| crystal | space group | system | functional | remark | calculated direct band gap [eV] | experiment |
|---|---|---|---|---|---|---|
| alpha-Cu$_{2}$BaSe$_{2}$(001) surface | - | thickness t = 21.3 Å | HSE12s | - | 1.715 | bulk Cu2BaSe2 (Pnma): band gap 1.63 eV (diffuse reflectance) |
| rhombohedral strontium dithionate (SrS$_{2}$O$_{6}$) | R3 | two-dimensional structure, 3L | HSE06+D3 | doubtful: the cells may differ in a second way, such as a distortion that only some of them made, so their differences needn't come from the stated change | 7.176 | - |
| monoclinic InSbSe | Cm | two-dimensional structure, layer count 1 | mTASK | - | 2.780 | - |
| rhombohedral Bi$_{2}$CaLi$_{2}$Na$_{2}$(11$\bar{2}$0) surface | R$\bar{3}$m | thickness t = 7.4 Å | HSE12 | - | 1.118 | - |